Calculated properties

formula; symmetry; case; method; remark; result; lab value
tetragonal FeTe; P4/nmm, #129; -; PBE+D3; -; formation energy -0.05 eV/atom; -
Zr2Co; I4/mcm; -; optB88-vdW; -; volume 18.2 Å³/atom; volume = 18.62 Å³/atom (diffraction)
Cs2HgSn3S8; P212121; -; DFT-HSE06; -; formation energy -0.70 eV/atom; -
MoSi2-type OsAl2; -; -; r²SCAN+D3; -; volume 13.6 Å³/atom; -
ilmenite CoTiO3; -; -; PET-OMATPES (a learned potential that was trained on r²SCAN), at its own relaxed structure and not DFT's; -; formation energy -2.42 eV/atom; formation enthalpy = -1207 kJ/mol (298 K)
I1 Sb1 Te1; C2/m, #12; -; B3LYP; it relaxed far from the starting structure; volume 58.6 Å³/atom; volume = 34.63 Å³/atom (diffraction)
Cd1 In2 S4; Fd-3m, #227; -; rev-vdW-DF2; -; formation energy -0.65 eV/atom; -
half-Heusler GdPdBi; -; -; PBE0; -; "isotropic shear modulus 42.8 GPa; isotropic Young's modulus 110 GPa; isotropic Poisson's ratio 0.283; elastic constant C11 139 GPa; elastic constant C12 57.4 GPa; elastic constant C13 57.4 GPa"; Young's modulus = 102 GPa (half-Heusler, polycrystal, PEM)
chalcopyrite-type ZnGeP2; -; -; DFT-PBEsol; -; "elastic constant C33 130 GPa; elastic constant C44 66.2 GPa; elastic constant C66 65.6 GPa"; -
chalcopyrite CdSiAs2; I-42d, #122; at the r²SCAN equilibrium geometry; G0W0 and the Wannier-Mott model, for the lowest exciton, which may be dark or indirect; with the binding by the Wannier–Mott model; computed optical gap 1.48 eV; band gap = 1.55 eV (chalcopyrite, at Γ)
rock-salt HfC; -; -; vdW-DF3-opt2; -; formation energy -1.02 eV/atom; formation enthalpy = -225.9 kJ/mol (cubic, 298 K)
NaCl-type TbN; -; -; revPBE+D3; -; bulk modulus 166 GPa; bulk modulus = 176 GPa (high-pressure X-ray powder diffraction to 43 GPa)
matlockite-type BaClF; P4/nmm, #129; -; r²SCAN+D4; -; "isotropic shear modulus 21.3 GPa; isotropic Young's modulus 55.7 GPa; isotropic Poisson's ratio 0.306; elastic constant C11 78.7 GPa; elastic constant C12 27.0 GPa; elastic constant C13 38.2 GPa"; C11 = 71.9 GPa (sound velocities), C12 = 28.2 GPa (sound velocities), C13 = 31.9 GPa (sound velocities)
almandine (Fe3Al2Si3O12); -; -; HSEsol; -; formation energy -2.64 eV/atom; formation enthalpy = -5263.6 kJ/mol, or -2.7277 eV/atom (almandine, 298.15 K)
C40 NbSi2; P6222, #180; -; MS2; -; "lattice constant a 4.788 Å; lattice constant c 6.568 Å"; a = 4.785, c = 6.576 Å (CrSi2 type (C40), X-ray diffraction)
Ca1 P2 Zn2; P-3m1, #164; -; DFT-r2SCAN; -; volume 19.0 Å³/atom; volume = 19.31 Å³/atom (diffraction)
cubic perovskite KMnF3; Pm-3m; -; r²SCAN+D3; in its own antiferromagnetic order; net magnetic moment 0.00 μB/atom; -
theta-CuAl2; I4/mcm, #140; -; BLYP; -; formation energy -0.18 eV/atom; formation enthalpy = -9.75 kcal/mol (298 K)
bytízite (Cu3SbSe3); -; -; HSE06, corrected for spin-orbit coupling; -; computed band gap 1.46 eV; optical gap = 0.95 eV (roughly, from a Tauc plot for an indirect gap, at room temperature, by optical absorption, on a powder)
Cd1 Cs1 Se3 Y1; Cmcm, #63; -; r²SCANh; -; formation energy -1.66 eV/atom; -
cristobalite-type BPO4; I-4; -; r²SCAN+D3; -; "lattice constant a 4.317 Å; lattice constant c 6.654 Å"; a = 4.345, c = 6.641 Å (powder, 295 K, X-ray diffraction)
Cr5 Se8 Tl1; C2/m, #12; -; DFT-PBE; -; "lattice constant a 18.676 Å; lattice constant b 3.667 Å; lattice constant c 8.995 Å; cell angle β 104.58 degrees"; a = 18.699, b = 3.594, c = 8.942 Å (diffraction, on the paper's own axes)
rock-salt VO; Fm-3m, #225; -; revPBE; -; formation energy -1.54 eV/atom; formation enthalpy = -431.8 kJ/mol (face-centred cubic, 298 K)
Cd1 S4 Sc2; Fd-3m, #227; -; r²SCAN+D4; -; lattice constant a 10.738 Å; a = 10.733 Å (spinel)
delafossite CuCrO2; -; -; optB88-vdW; -; bulk modulus 155 GPa; bulk modulus = 156 GPa (delafossite, powder, 298 K, 3rd-order Birch-Murnaghan fit, high-pressure XRD)
Bi3O4Cl; C2/c; -; AM05; -; volume 19.0 Å³/atom; volume = 18.66 Å³/atom (293 K, diffraction)
Au1 Cl3; P21/c, #14; -; r²SCAN+rVV10, corrected for spin-orbit coupling; -; formation energy -0.47 eV/atom; formation enthalpy = -118 kJ/mol (298 K)
ilmenite FeTiO3; R-3; -; r²SCAN+D3; -; "lattice constant a 5.072 Å; lattice constant c 13.704 Å"; a = 5.08, c = 14.08 Å (ilmenite)
diaspore (AlO(OH)); Pnma; -; MS2; -; bulk modulus 156 GPa; bulk modulus = 145.3 GPa (ultrasonics by Haussühl)
scheelite SrWO4; -; -; r²SCAN+D4; -; static dielectric constant 8.7; static permittivity = 8.1 (scheelite, ceramic, microwave frequency)
corundum-type Ti2O3; -; -; PBE+D3; -; formation energy -2.93 eV/atom; formation enthalpy = -1520 kJ/mol (α, 298 K)
Ba5Nb4O15; P-3m1; -; vdW-DF2; -; volume 15.4 Å³/atom; volume = 14.28 Å³/atom (298 K, diffraction)